crystal, symmetry, system, theory, remark, result, experiment
WSe3, P6/mmm, -, r²SCAN+rVV10, -, "near-Fermi-level density of states (DOS, window half-width ≈ 0.4 eV) 0.660 states/eV per atom", -
CdPbCs2Cl6, P4/mmm, "(001) biaxial strain, ε∥ = +1%, ε⊥ = 0", HSE06@PBE, -, "theoretical direct gap Eg,dir 3.135 eV", -
Mg2GeSiO6, Cc, -, LDA, -, electron effective mass m* 0.44 m_e, -
BaH2Cu3V2O10, C2/m, "(010) biaxial strain, ε = +1%", PET-MAD-S 1.6 (machine-learned potential), -, mean atomic volume 12 Å^3/atom, unstrained BaH2Cu3V2O10 (C2/m): volume = 11.64 Å³/atom (diffraction)
Ga2BiLaO6, I-42m, -, GGA-PBEsol, -, electron effective mass m* 0.35 m_e, -
NbP, Pnma, -, GGA-PBE, doubtful: it includes the strain energy of another functional's geometry, heat of formation -0.9 eV per atom, -
Sn2HfBa3O9, P4/mmm, "(001) biaxial strain, ε∥ = -3%, ε⊥ = 0", optB88-vdW, -, ΔE vs. the undeformed cell 31.33 meV per atom; half-trace of the in-plane stress tensor (compression negative) -12.31 GPa, -
HgZnAsBr, R3m, -, PET-OMAD-S (machine-learned potential), -, lowest Γ-point phonon frequency excluding acoustic modes (imaginary reported as negative) 15.18 cm⁻¹, -
LaSnSbTe4, -, free-standing 2D crystal, PBEsol+SOC, doubtful, electron affinity χ 5.6 eV, -
InGaPAs, Pmm2, +2.4% uniaxial strain along [010], AM05, -, mean atomic volume 25 Å^3/atom, -
Sr2NiOsO6, P4/mmm, -, PET-OMat-S (machine-learned potential), -, G_VRH 62.13 GPa; Hill-averaged Young's modulus 159.8 GPa; elastic constant C11 199.8 GPa; elastic constant C12 86.70 GPa; elastic constant C13 78.55 GPa; elastic constant C33 234.5 GPa, -
monoclinic Li2ZrO3, C2/c, +1% biaxial strain in the (001) plane, MACE-MPA-0 (machine-learned potential), -, mean atomic volume 11 Å^3/atom, -
In4Se3S, -, "sheet, +0.8% biaxial strain in its plane", GGA-PBE, -, ΔE vs. the undeformed cell 0.839 meV per atom; average in-plane stress (tensile positive) 0.501 N/m, -
stephanite (Ag5SbS4), -, -, HSE06@PBE, -, theoretical band-gap energy 1.3 eV, "band gap = 1.62 eV (stephanite, powder, diffuse reflectance spectroscopy)"
InGaPSb, R3m, -1.5% uniaxial strain along [11-20], GGA-PBEsol, -, theoretical band-gap energy 0.0 eV, -
NbTiO4, I-4m2, -, PW91, doubtful: it includes the strain energy of another functional's geometry, heat of formation -2.9 eV per atom, -